DFT results

## ilmenite zinc metastannate
hybrid DFT (HSE06) results
theoretical direct band gap: 3.075 eV
expt.: optical gap = 3.7 eV (at an unstated temperature, by optical absorption)

## GaAl<sub>5</sub>N<sub>6</sub> (space group Amm2)
LAK results
theoretical direct band gap: 3.892 eV

## GeSb2SeTe3, sheet
HSE06@PBE results
theoretical direct band gap: 0.798 eV

## cristobalite silica (space group P4<sub>1</sub>2<sub>1</sub>2), biaxial ε<sub>∥</sub> = +1%, (110) plane
DFT (PBEsol) results
theoretical direct band gap: 6.065 eV
expt.: unstrained SiO2 (P42/mnm): optical gap = 8.75 eV (single crystal, 290 K, optical absorption threshold)

## PbBaZr<sub>2</sub>O<sub>6</sub> (space group P4/mmm), -1% [100] uniaxial strain
DFT (PBEsol) results
theoretical direct band gap: 3.392 eV

## YScInN<sub>3</sub> (space group Imm2)
DFT (PBE) results
theoretical direct band gap: 1.496 eV

## Sr<sub>2</sub>SnTiO<sub>6</sub> (space group Pmm2)
DFT (PBE) results
theoretical direct band gap: 2.957 eV

## HfSn<sub>3</sub>O<sub>8</sub> (space group Cmmm), P = 1.5 GPa
SCAN results
theoretical direct band gap: 1.593 eV

## CaBaZr<sub>2</sub>O<sub>6</sub> (space group Amm2)
PBE0@PBE results
theoretical direct band gap: 6.186 eV

## NaInO<sub>2</sub> (sodium indate) (space group R-3m), biaxial ε<sub>∥</sub> = +2.4%, (0001) plane
DFT (PBEsol) results
theoretical direct band gap: 1.965 eV
expt.: unstrained NaInO2 (rhombohedral delafossite, R-3m): band gap = 3.9 eV (powder, diffuse reflectance spectroscopy)

## MoS<sub>2</sub> (molybdenum disulfide), sheet
hybrid DFT (HSE06) results
theoretical direct band gap: 2.365 eV

## ordered SnS<sub>0.5</sub>Se<sub>1.5</sub>, sheet
r2SCAN+rVV10 results
theoretical direct band gap: 1.306 eV

## SnSe2, sheet
GLLB-SC results
theoretical direct band gap: 1.907 eV

## spinel tin nitride (space group Fd-3m)
PBE0@PBE results
theoretical direct band gap: 2.206 eV
expt.: band gap = 1.6 eV (γ, spinel, direct, approximate)

## SnSSe (space group P2<sub>1</sub>/m), biaxial ε<sub>∥</sub> = +1.6%, (100) plane
GW (G₀W₀@PBE) results
theoretical direct band gap: 1.397 eV

## hexagonal boron nitride, P = 1.5 GPa
DFT (PBE) results
theoretical direct band gap: 3.372 eV
expt.: BN (hexagonal (layered), P63/mmc): smallest direct gap = 6.42 eV (film, 300 K, photocurrent excitation spectroscopy)